Calculated properties

## CsCl-type TiCo
MS2 results
formation energy: -0.48 eV/atom
expt.: formation enthalpy = -82.6 kJ/mol (298 K, direct synthesis calorimetry)

## zinc-blende gallium arsenide
OFR2 results
formation energy: -0.40 eV/atom
expt.: formation enthalpy = -71 kJ/mol (298 K)

## perovskite KCoF3 (Pm-3m)
optB88-vdW results
formation energy: -2.42 eV/atom

## γ-silicon nitride
r²SCAN+rVV10 results
formation energy: -1.21 eV/atom
expt.: formation enthalpy = -776 kJ/mol (powder, oxide melt drop solution calorimetry)

## palladium(II) selenide (PdSe) (P4_2/mbc)
LAK results
formation energy: -0.39 eV/atom

## calcite-type iron borate
rev-vdW-DF2 results
formation energy: -1.92 eV/atom

## CsGdCdSe3 (Cmcm)
PBEsol results
formation energy: -1.37 eV/atom

## tetragonal europium orthovanadate (I4_1/amd)
PBEsol results
formation energy: -2.81 eV/atom

## Heusler Rh2CuSn
PET-OMATPES (a learned potential that was trained on r²SCAN), at its own relaxed structure and not DFT's results
formation energy: -0.36 eV/atom

## B20 MnSi (P213)
LDA results
formation energy: -0.52 eV/atom
expt.: formation enthalpy = -58.8 kJ/mol (298 K)

## barium copper sulfur fluoride (BaCuSF) (P4/nmm)
r²SCAN-L results
formation energy: -2.19 eV/atom

## CsCl-type ScAu
rVV10 results
formation energy: -0.80 eV/atom
expt.: formation enthalpy = -152 kJ/mol, or -0.789 eV/atom

## chromite (FeCr2O4)
LAK results
formation energy: -2.25 eV/atom
expt.: formation enthalpy = -1444.7 kJ/mol (chromite, 298 K)

## β-iron monoboride (Pnma)
vdW-DF2 results
formation energy: -0.17 eV/atom
expt.: formation enthalpy = -71.13 kJ/mol (298 K)

## TlPbI3 (Cmcm)
r²SCAN results
formation energy: -0.78 eV/atom

## Heusler Ru2MnGe
HSE06 results
formation energy: -0.42 eV/atom